r2SCAN run on Ti5Zn2Al (space group I4/mmm) finished: density = 5.13 g/cm³, signed distance to the hull of all other phases (positive above) = 13 meV/atom, E_coh = 4.00 eV/atom, Fermi-level density of states = 0.63 per eV per atom
r2SCAN run on ErCoGe₂(131) surface (space group #63) (remark: on (131), next to Co and Er) finished: H₂ dissociated-state energy with the fragments next to each other (r2SCAN meta-GGA) = -0.80 eV
r2SCAN run on Ti₃Mn₂Rh(10-13) surface (space group #164) finished: surface energy = 2.24 J/m²
r2SCAN run on CaPtTeO₆ (space group #149) finished: ΔEf = -1.57 eV/atom
HSE06 run on Mg₇MnTa₁₆O₄₈ (space group #69) finished: theoretical energy band gap = 3.30 eV
r2SCAN run on Pd₂Cu₅Al (space group #123) finished: average energy of a set of vacancies = 0.96 eV
RPBE run on In2BiTe (space group R-3m), (01-15) surface finished: work function Φ = 4.08 eV
HSE06 with spin-orbit coupling where it matters, averaged at 300 K, over all directions run on Ga₄GeSb₂Te (space group #121) finished: HSE06 mean hole effective mass mh* = 0.28 m_0
PBEsol ΔSCF, scaled to measurement run on calcium scandate (space group #62) finished: estimated energy of the first Ce³⁺ 4f–5d absorption band = 2.54 eV
PBEsol run on PaSc₃ (space group #187) (remark: the magnetic order is undecided) finished: largest atomic magnetic moment = 0.28 μB, Js = 0.08 T, abs(P(EF)) = 4 %, ferromagnetic stabilization energy relative to the lowest competing magnetic order = 2 meV per magnetic atom
HSE06 run on bismuth copper oxyselenide (space group #129) finished: theoretical energy band gap = 1.14 eV; vs experiment: band gap 0.8 eV (ZrSiCuAs type, approximate)
PBEsol run on Hf₂AsTe₂(0001) surface (space group #166) finished: surface energy = 0.07 J/m²